Experimentally, PbTiO3 (P4mm) has a formation enthalpy of -1191 kJ/mol (single crystal, 298 K, Knudsen effusion mass spectrometry with DSC heat capacities). cubic perovskite PbTiO3 was studied in PBEsol, where its formation energy per atom equals -2.38 eV/atom.